DFT results

15R-carborundum, uniaxial [11-20] strain of -0.8%; LDA; calculated bandgap energy 1.83 eV [experimental value: unstrained SiC (15R, R3m): band gap 3.0 eV (indirect)]
SrS2 (strontium disulfide) (space group Immm); PBEsol+D3(BJ); V/N 24.5 A^3/atom
SrSn3Se4 (space group Pm-3m); PET-OMAD-S (machine-learned potential); S-wave velocity of the polycrystalline material 1.989 km s⁻¹; Debye temperature from elastic constants 219.3 K
LaSnN (space group P4/nmm); r2SCAN; ρ × λ parallel to the c axis 120.5 10⁻¹⁶ Ω m²
HfTaZnGa (space group I-4m2); r2SCAN; minimum optical phonon frequency ω_min at the Γ point (imaginary modes negative) 107.0 cm^-1
PtAu3 (space group P4/mmm); HSE06; DOS within ~0.2 eV of E_F 0.286 states/eV per atom; mean Fermi velocity ⟨v_F⟩ 11.80 10⁵ m/s
NaTlIn2Cl4 (space group P2/m); PBEsol (remark: doubtful); average electron effective mass 0.37 m0
GePb2Te3 (space group P-3m1); PBEsol; hole eff. mass (directional harmonic avg.) 0.088 m0; Voigt–Reuss–Hill shear modulus 32.06 GPa; polycrystalline Young's modulus (Hill) 78.68 GPa; stiffness matrix element C11 88.08 GPa; stiffness matrix element C12 18.05 GPa
Ba3GeO (space group Pm-3m); CAM-B3LYP; calculated bandgap energy 1.95 eV [experimental value: Ba3GeO (Pnma): optical gap 0.58 eV (at an unstated temperature, by diffuse reflectance, on a polycrystal)]
Hf3VC4 (space group Pm-3m); PBEsol; formation enthalpy -0.76 eV per atom
Nb3Au2 (space group I4/mmm), -2.4% biaxial strain in the (001) plane; r2SCAN; V/N 17.3 A^3/atom [experimental value: unstrained Nb3Au2 (I4/mmm): volume 17.34 Å³/atom (diffraction)]
GdLuCo2Si2 (space group Imma); r2SCAN; V/N 16.9 A^3/atom
CsCl-type nickel monoaluminide, under +4.5% shear between [001] and [110]; r²SCAN+rVV10; DOS within ~0.2 eV of E_F 0.400 states/eV per atom; mean Fermi velocity ⟨v_F⟩ 7.243 10⁵ m/s; strain energy per atom 10.69 meV per atom; τ 6.442 GPa
Y2Zn2Te (space group P-6m2); PBEsol; stiffness matrix element C33 87.90 GPa; stiffness matrix element C44 51.28 GPa; ħω_p (directional average) 2.652 eV; basal-plane Drude plasma energy ħω_p 2.908 eV; orientationally averaged ρλ figure of merit 27.98 10⁻¹⁶ Ω m²; bulk resistivity × MFP, basal plane 24.64 10⁻¹⁶ Ω m²
ZnTiF6 (zinc fluorotitanate) (space group Fm-3m); r2SCAN (remark: without LO-TO splitting); maximum zone-center phonon frequency (no LO-TO splitting) 682 cm^-1
Al2ZnGeN4 (space group I-4); r2SCAN; formation enthalpy -0.96 eV per atom